* Ga2MgTi in P4/mmm, Al substituting for Mg (Al(Mg)), sublattice concentration 1/8: r²SCAN density of states N(E) averaged over approximately E_F ± 0.4 eV 0.406 states/eV per atom
* NiCu7Zn4 in P-1, Au substituting for Cu (next to 7 Cu, 2 Ni and 3 Zn), 1 in 14: HSE12s density of states N(E) averaged over approximately E_F ± 0.4 eV 0.236 states/eV per atom
* Ag3Au3In2 in P3m1: HSE density of states N(E) averaged over approximately E_F ± 0.4 eV 0.281 states/eV per atom
* Ni2ZrGe2 in I4/mmm, Al substituting for Ge, 1 in 10: BEEF-vdW density of states N(E) averaged over approximately E_F ± 0.4 eV 0.675 states/eV per atom
* PPt5Sc in P4/mmm: HSEsol density of states N(E) averaged over approximately E_F ± 0.4 eV 0.148 states/eV per atom
* BPd2 in Pnnm: HSEsol density of states N(E) averaged over approximately E_F ± 0.4 eV 0.204 states/eV per atom
* Ag5Se in P-62m: DFT-LDA density of states N(E) averaged over approximately E_F ± 0.4 eV 0.206 states/eV per atom
* AlCa2Zn7 in P-4m2: HSE12s density of states N(E) averaged over approximately E_F ± 0.4 eV 0.423 states/eV per atom
* AgNiS4 in P2/c: DFT-LDA density of states N(E) averaged over approximately E_F ± 0.4 eV 0.572 states/eV per atom
* Hf5N6Sc in C2/m, neutral Sc on the Hf site (Sc(Hf)) (site 2 of 3), 36-atom simulation cell: r2SCAN+SOC density of states N(E) averaged over approximately E_F ± 0.4 eV 0.276 states/eV per atom
* W3ReS2Se6 in Pm, neutral Se vacancy (site 5 of 6), 24-atom cell: GFN1-xTB (tight binding) (remark: doubtful: it relaxed to a cell whose proportions differ from the given one's by over 8%) density of states N(E) averaged over approximately E_F ± 0.4 eV 0.189 states/eV per atom
* Sr2Pd2In3 in C2/m: r2SCAN+SOC density of states N(E) averaged over approximately E_F ± 0.4 eV 0.485 states/eV per atom
* S4Se2Sn2Ta in P-3m1, Ga substituting for Sn (Ga(Sn)), sublattice concentration 1/8: HISS density of states N(E) averaged over approximately E_F ± 0.4 eV 0.240 states/eV per atom
* Al9NbTaW in Fmm2, neutral Ta on the Al site (Ta(Al)) (next to 8 Al, 1 Nb, 1 Ta and 2 W), 36-atom simulation cell: r²SCAN density of states N(E) averaged over approximately E_F ± 0.4 eV 0.259 states/eV per atom
* Fe5Pd2Pt5 in C2/m: MS1 density of states N(E) averaged over approximately E_F ± 0.4 eV 0.717 states/eV per atom, DOS spin polarization near E_F -35.88 %, maximum atom-resolved spin moment 3.225 μB
* WRuIr2O8 in Cmm2: GGA-PBEsol density of states N(E) averaged over approximately E_F ± 0.4 eV 0.500 states/eV per atom
* BaCa3Pd in Pm-3m, Cd substituting for Pd (Cd(Pd)), sublattice concentration 1/8: HSE density of states N(E) averaged over approximately E_F ± 0.4 eV 0.767 states/eV per atom
* Ni7Zn in Fm-3m, Pt substituting for Ni (Pt(Ni)) (next to 12 Ni), sublattice concentration 1/28: BEEF-vdW density of states N(E) averaged over approximately E_F ± 0.4 eV 1.289 states/eV per atom, DOS spin polarization near E_F -52.39 %, maximum atom-resolved spin moment 0.559 μB
* La2Pd2PAsO2 in P4mm: MS-B86bl density of states N(E) averaged over approximately E_F ± 0.4 eV 0.382 states/eV per atom
* In5Sn3 in P4/mmm: r2SCAN+SOC density of states N(E) averaged over approximately E_F ± 0.4 eV 0.448 states/eV per atom
* Al4Ca2IrPt3 in C222: r2SCAN+SOC density of states N(E) averaged over approximately E_F ± 0.4 eV 0.378 states/eV per atom
* PdSe3Sn, Bi substituting for Se (Bi(Se)) (next to 3 Pd) in a sheet, sublattice concentration 1/12: GGA-PBEsol (remark: doubtful: the average over energy may be far from the value at the Fermi level itself, and can even change the other way) density of states N(E) averaged over approximately E_F ± 0.4 eV 0.333 states/eV per atom
* As2Ni4SbSr in P4/mmm: GGA-PBEsol density of states N(E) averaged over approximately E_F ± 0.4 eV 0.779 states/eV per atom
* Ni4UZn in F-43m, Ga substituting for Zn (Ga(Zn)), sublattice concentration 1/4: GGA-PBEsol density of states N(E) averaged over approximately E_F ± 0.4 eV 1.470 states/eV per atom
* AuCa6Pt5 in Immm: r2SCAN+SOC density of states N(E) averaged over approximately E_F ± 0.4 eV 0.243 states/eV per atom
* Cr2Mo3N8W3 in P3m1, Sn substituting for Mo (Sn(Mo)) (site 2 of 3), 16.7% Sn doping: r²SCAN (remark: doubtful: the cell isn't fully relaxed) density of states N(E) averaged over approximately E_F ± 0.4 eV 0.449 states/eV per atom
* Mo7Nb in P4/mmm, W substituting for Nb (W(Nb)), sublattice concentration 1/4: r²SCAN density of states N(E) averaged over approximately E_F ± 0.4 eV 0.523 states/eV per atom
* Co2Ni3Pt2 in R-3m, Fe substituting for Ni (Fe(Ni)) (next to 6 Co and 6 Ni), 16.7% Fe doping: GGA-PBEsol density of states N(E) averaged over approximately E_F ± 0.4 eV 1.289 states/eV per atom, DOS spin polarization near E_F -59.62 %, total spin magnetic moment of the cell 14.1 μB, maximum atom-resolved spin moment 2.568 μB
* Ni in Fm-3m: HSE12s (remark: doubtful: the cells may be in different spin or electronic states, so their differences needn't come from the stated change) density of states N(E) averaged over approximately E_F ± 0.4 eV 0.682 states/eV per atom, DOS spin polarization near E_F -71.11 %, maximum atom-resolved spin moment 1.047 μB; vs experiment: ordered moment = 0.62 μB (for Ni, neutron scattering)
* Cu3Si2Sr in P6_3/mmc, Ge substituting for Si (Ge(Si)), sublattice concentration 1/12: GGA-PBEsol density of states N(E) averaged over approximately E_F ± 0.4 eV 0.371 states/eV per atom
* Ni2AuAl5 in P2: r²SCAN density of states N(E) averaged over approximately E_F ± 0.4 eV 0.289 states/eV per atom
* C9Ru2Ta16 in C2/m, middle one of the dopant pairs: r2SCAN+SOC density of states N(E) averaged over approximately E_F ± 0.4 eV 0.359 states/eV per atom